Computed values

We ran B3LYP on ordered CuAlSe₁.₅S₀.₅ [C2] and found that its volume per atom is 22.0 Å³ per atom.
Measurements on TaTe4 (P4cc) find a volume of 28.89 Å³/atom (diffraction). We ran GGA-PBEsol on tantalum tetratelluride [P4/mcc] and found that its volume per atom is 28.6 Å³ per atom.
Experimentally, Cu2ZnSnS4 (I-4) has a volume of 20.02 Å³/atom (293 K, diffraction). When wurtzite-stannite copper zinc tin sulphide is calculated with r2SCANh, the volume per atom is 19.8 Å³ per atom.
We ran r2SCAN+rVV10 on BT4 [Pmmn] and found that its volume per atom is 12.3 Å³ per atom.
We ran r²SCAN on ordered Hf₀.₂₅Ti₀.₇₅N [Cmmm] and found that its volume per atom is 10.1 Å³ per atom.
When Ti₃MoIr [Cmcm] is calculated with GGA-PBEsol, the volume per atom is 15.1 Å³ per atom.
We ran r²SCAN on Ti24Al8C32N [Cm] (no spin) and found that its volume per atom is 10.0 Å³ per atom.
We ran r2SCAN+rVV10 on CrTe₅ [P2/m] and found that its volume per atom is 29.2 Å³ per atom.
We ran r2SCAN+rVV10 on La₂Ga₂Si [Cmcm] and found that its volume per atom is 24.4 Å³ per atom.
In the lab, KCd(CO3)F (P-6c2) shows a volume of 14.43 Å³/atom (293 K, diffraction). We ran r2SCAN+rVV10 on KCd(CO₃)F [P6̄c2] and found that its volume per atom is 14.2 Å³ per atom.
When Ba8Ta7WO16N8 [P4mm] is calculated with r²SCAN, the volume per atom is 14.2 Å³ per atom.
Experiment gives SrGa4O7 (C2/c) a volume of 14.11 Å³/atom (diffraction). When SrGa₄O₇ [C2/c] is calculated with r2SCAN+rVV10, the volume per atom is 14.1 Å³ per atom.
When Ga2SnO4 [P-62c] is calculated with HSE, the volume per atom is 14.9 Å³ per atom.
We ran r2SCAN+rVV10 on ordered Sb₂Te₁.₅Se₁.₅ [R3m] and found that its volume per atom is 30.0 Å³ per atom.
In experiments on CdC4N2H14Cl4 (P21/c), the volume is 10.86 Å³/atom (293 K, diffraction). We ran r2SCAN+D4 on CdC₄N₂H₁₄Cl₄ [P2₁/c] and found that its volume per atom is 10.8 Å³ per atom.
When Y₄Ga₁₂Al [Im3̄m] is calculated with r²SCAN, the volume per atom is 19.1 Å³ per atom.
When Mn₁₂Ge₅ [C2/m] is calculated with r²SCAN, the volume per atom is 14.7 Å³ per atom.
We ran r2SCAN+rVV10 on Y₆BiSe₄ [Cmcm] and found that its volume per atom is 25.5 Å³ per atom.
We ran r²SCAN on VW₄Mo₄ [Fmmm] and found that its volume per atom is 15.5 Å³ per atom.
In the lab, Co2SiO4 (Pnma) shows a volume of 10.57 Å³/atom (diffraction). When dicobalt silicate [Fd3̄m] is calculated with HSE, the volume per atom is 9.6 Å³ per atom.
When Ta₂WRe [Fm3̄m] is calculated with revTPSS, the volume per atom is 16.2 Å³ per atom.
We ran r2SCAN+rVV10 on NbRhP [Pnma] and found that its volume per atom is 14.1 Å³ per atom.
When HoScTe [P4/nmm] is calculated with r2SCAN+rVV10, the volume per atom is 24.6 Å³ per atom.
We ran r²SCAN on Sc₁₆MnAl₄₇ [I4/mmm] (no spin) and found that its volume per atom is 17.0 Å³ per atom.